DFT results

Task: estimate the r2SCAN0 result for SnPN3 (space group Amm2).
Answer: theoretical largest Eg near the Fermi energy 3.692 eV and theoretical E_LUMO − E_HOMO 3.692 eV

Task: estimate the PBEsol result for neutral Va_C (next to 3 Hf and 3 Zr) in Hf2Zr2C3N (space group R-3m) (32-atom cell, from the pure elements).
Answer: ΔEf 1.9 eV

Q: What does PBE give for a (110)-oriented surface of stannic oxide (SnO2) (space group I-42d) (10.3 Å film)?
A: The electron affinity (EA) is 6.1 eV.
When SnO2 (rutile, P42/mnm) is measured, the electron affinity is 4.5 eV (approximate, from conduction band minimum versus vacuum).

Q: What does PBE give for the (001) surface of IrCoGeSi (space group P21) (14.3 Å film)?
A: The surface energy γ is 1.4 J m-2.

Q: What does r2SCAN give for Sb_Te (site 3 of 7) in Mo4SeTe7 (space group P3m1) (1 in 21) (remark: doubtful: it includes the strain energy of another functional's geometry)?
A: The substitution energy is 1.2 eV.

Q: What does r2SCAN+D3(BJ) give for an isolated sheet of Bi3SbTe6 (space group Pm) (1 layer) (remark: doubtful: it includes the strain energy of another functional's geometry)?
A: The formation energy is -0.2 eV/atom.

Q: What does PET-MAD-S 1.6 (machine-learned potential) give for PbSe (space group Cmcm) (remark: doubtful: it includes the strain energy of another functional's geometry)?
A: The formation energy is -0.6 eV/atom.
In the lab, PbSe (Fm-3m) shows a formation enthalpy of -102.9 kJ/mol (298 K).

Task: estimate the PBEsol result for RbNaS3 (space group Cmc21).
Answer: CBM effective mass 0.56 m_0

Task: estimate the r2SCAN result for the (11-20) surface of HfSiC2 (space group R3m) (6.6 Å film).
Answer: theoretical min. direct gap 1.111 eV

Task: estimate the r2SCAN+SOC result for ThRhGa (space group P-62m).
Answer: N(E) within ~0.4 eV of EF 0.598 states/eV per atom

Task: estimate the HSEsol result for Ba_K in KNiPS4 (space group P4_2/mnm) (1 in 4).
Answer: theoretical largest Eg near the Fermi energy 1.429 eV, theoretical E_LUMO − E_HOMO 0.000 eV, net μ_spin per cell 1 μB and maximum site-projected spin moment 0.474 μB

Task: estimate the PBEsol result for CsCl-type LiMg.
Answer: density 1.301 g/cm³, average nearest-neighbor distance around Li (CN = 8) 2.959 Å and average nearest-neighbor distance around Mg (CN = 8) 2.959 Å

Q: What does WC give for a (110)-oriented surface of B2 GaCo (16.3 Å film) (remark: doubtful: it includes the strain energy of another functional's geometry)?
A: The surface energy γ is 1.8 J m-2.

Task: estimate the PBE result for CoNiAl2 (space group P2_1).
Answer: N(E) within ~0.2 eV of EF 0.768 states/eV per atom

Task: estimate the PBE result for a sheet of rhombohedral GeSe (space group R3m) (1 layer) (remark: doubtful).
Answer: electron affinity (EA) 3.8 eV
As measured, GeSe (Pnma) has an electron affinity of 4.27 eV (ionisation energy less the band gap).

Task: estimate the revPBE+D3(BJ) result for a (10-10)-cut slab of lithium chloride (LiCl) (about 14 Å thick, with F for the outermost Cl).
Answer: electron affinity (EA) 0.5 eV

Q: What does PBE+D4 give for Ca2CuAl7 (space group P4mm)?
A: The N(E) within ~0.4 eV of EF is 0.267 states/eV per atom.

Q: What does r2SCAN give for the (110) surface of Hf3CN2 (space group I4/mmm) (11.4 Å film)?
A: The N(E) within ~0.2 eV of EF is 0.231 states/eV per atom.

Task: estimate the PBEsol result for GaAlAs2 (space group P3m1).
Answer: average volume per atom 23 Å³ per atom

Task: estimate the PBEsol result for CdHgZnSe3 (space group P3m1).
Answer: average volume per atom 26 Å³ per atom

Task: estimate the PBEsol result for Zn substituting for Ge in WGeSi (space group I4mm) (1 in 9).
Answer: substitution energy 0.3 eV

Q: What does rev-vdW-DF2 give for WMoO6 (space group Pm)?
A: The average volume per atom is 13 Å³ per atom.

Task: estimate the rSCAN result for In_Si in GeSiCSn (space group R3m) (1 in 7).
Answer: N(E) within ~0.4 eV of EF 0.112 states/eV per atom

Task: estimate the PET-OMat-S (machine-learned potential) result for a (11-20)-oriented surface of TiAlN2 (space group P3m1) (7.9 Å film).
Answer: surface energy γ 1.6 J m-2

Task: estimate the PBE0 result for GeSi3C4 (space group P3m1).
Answer: theoretical largest Eg near the Fermi energy 3.648 eV and theoretical E_LUMO − E_HOMO 3.648 eV

Task: estimate the PBE result for Fe_Ru in a sheet of RuOCl2 (under -1% of biaxial strain in its plane, 11.1% Fe).
Answer: out-of-plane distance between the outermost atoms 3.332 Å, average distance from the dopant site to its 2 nearest neighbors 1.788 Å and relative change in area per atom 0.000 %

Q: What does PET-OMAD-S (machine-learned potential) give for HfZr3Ga2 (space group Fmm2)?
A: The polycrystalline transverse sound velocity is 2.489 km s⁻¹ and the Debye characteristic temperature from elastic data is 306.7 K.

Task: estimate the r2SCAN result for a (001)-oriented surface of FeSi-type ruthenium monosilicide (7.1 Å film).
Answer: vacuum work function 4.7 eV

Task: estimate the PBEsol result for VW3 (space group Cmmm).
Answer: theoretical band gap 0.0 eV

Task: estimate the LDA result for the (010) surface of monoclinic ZrO2 (space group P21/c) (7.9 Å film) (remark: doubtful: it includes the strain energy of another functional's geometry).
Answer: surface energy γ 2.6 J m-2
Measurements on ZrO2 (monoclinic, P21/c) find a mean surface energy of 1.9 J/m² (surface enthalpy, derived from calorimetric data).

Q: What does HSE06@PBE give for a (001)-oriented surface of Al4GeO8 (space group C2/m) (15.1 Å film)?
A: The electron affinity (EA) is 3.9 eV.

Task: estimate the r2SCAN result for Sb_Sn in SnSi3C2Ge2 (space group P3m1) (1 in 4).
Answer: N(E) within ~0.4 eV of EF 0.141 states/eV per atom